Simulation summary

Crystal; Symmetry; Theory; Remark; Result; expt.
ZrFe4Pd; F-43m; rev-vdW-DF2; -; magnetization M 1.31 Bohr magnetons per atom; -
ordered In0.5Al0.5Ge; P4/mmm; PET-MAD-S 1.6 (machine-learned potential); -; cell volume per atom 20.2 Å^3/atom; -
La2PtGa; P4/mmm; r2SCAN; doubtful; mean density of states in a window of roughly ±0.2 eV centred on EF 0.579 states/eV per atom; -
Zr2CN4; P-3m1; r2SCAN; without LO-TO splitting; highest optical phonon frequency at Γ 2136 1/cm; -
Zr3Mg2; R-3m; MACE-MPA-0 (machine-learned potential); -; lowest zone-center optical phonon frequency (negative if imaginary) 105.4 1/cm; -
A15 Nb3Pt; -; PBEsol; -; cell volume per atom 16.9 Å^3/atom; volume 17.16 Å³/atom (diffraction)
Rb2PdSe2; Immm; r2SCAN; without LO-TO splitting; highest optical phonon frequency at Γ 229 1/cm; -
In2SeMoO8; Cmmm; SOGGA11; -; cell volume per atom 12.7 Å^3/atom; -
GdY3Ir6Ga2; R3m; HSE06; -; "mean density of states in a window of roughly ±0.4 eV centred on EF 0.421 states/eV per atom; near-EF spin polarization 2.27 %; largest local spin magnetic moment μ_spin 7.097 μB; enthalpy of mixing ΔH_mix from the R-3m end members Y2Ir3Ga and Gd2Ir3Ga 0.734 meV/atom"; -
RbTlS; R3m; r2SCAN; -; "lattice constant a 4.343 Å; unit-cell parameter c 18.94 Å; D_calc 5.186 g/cm^3; mean nearest-neighbour distance 2.987 Å"; -
Na2In2SiGe3O12; P1; LDA; -; computed band gap 2.75 eV; -
Ag5Pt; Pmmm; HSE06; -; cell volume per atom 17.1 Å^3/atom; -